{"formula": "Ba1 Cu1 Nb1 Se4", "sg": "I-4, no. 82", "xc": "DD-r2SCANH with spin-orbit coupling", "lowest direct band-to-band transition energy minus band gap in DD-r2SCANH [eV]": 0.35}
{"formula": "Eu2 La1 P2", "sg": "P-3m1, no. 164", "xc": "DFT (r2SCAN)", "largest site-resolved magnetic moment [Bohr magnetons]": 6.83, "magnetic polarization J [T]": 1.10, "spin polarization ratio at the Fermi energy (absolute value) [%]": 99, "energy gain of the FM state over the most stable alternative spin configuration [meV per magnetic atom]": 10}
{"formula": "Hf2 Ni3 Si8", "sg": "Amm2, no. 38", "xc": "DFT (r2SCAN)", "ρ [g/cc]": 6.78, "decomposition energy ΔE_d (compound minus competing phases) [meV atom⁻¹]": 72, "cohesive energy (E_coh) [eV per atom]": 5.38, "density of states at the Fermi energy [per eV per atom]": 0.18}
{"formula": "La3 N6 Ta2", "sg": "I4/mmm, no. 139", "xc": "DFT (r2SCAN)", "shear modulus G [GPa]": 90, "tensile modulus [GPa]": 230}
{"formula": "TlPdSb2O8", "sg": "P-1", "xc": "DFT (r2SCAN)", "net magnetic moment μ [μB/atom]": 0.0}
{"formula": "modderite (cobalt monoarsenide)", "xc": "DFT (r2SCAN)", "μ_0M (r2SCAN) [T]": 0.15}
{"formula": "Ca2 Ni3 Sn1", "sg": "P6_3/mmc, no. 194", "xc": "DFT (r2SCAN)", "mean atomic volume [Å^3/atom]": 17}
{"formula": "Sn1 Sr1 Yb1", "sg": "Pnma, no. 62", "xc": "DFT (PBE)", "net magnetic moment μ [μB/atom]": 0.0}
{"formula": "CaMn2Al2", "sg": "I4/mmm", "xc": "DFT (r2SCAN)", "ρ [g/cc]": 3.38, "cohesive energy (E_coh) [eV per atom]": 3.20, "density of states at the Fermi energy [per eV per atom]": 0.444}
{"formula": "Mg1 Pb1 Sn1 Sr3", "sg": "Pmc2_1, no. 26", "xc": "hybrid DFT (HSE06)", "calculated E_gap [eV]": 0.2}
{"formula": "vanadia", "sg": "Fdd2, no. 43", "xc": "hybrid DFT (HSE06)", "calculated smallest direct gap [eV]": 4.36, "experiment": "V2O5 (Pmmn): smallest direct gap = 2.3 eV (powder, diffuse reflectance)"}
{"formula": "ordered CN2Se0.5S0.5", "sg": "Pc, no. 7", "xc": "r2SCAN+D4", "formation enthalpy [eV per atom]": 0.4}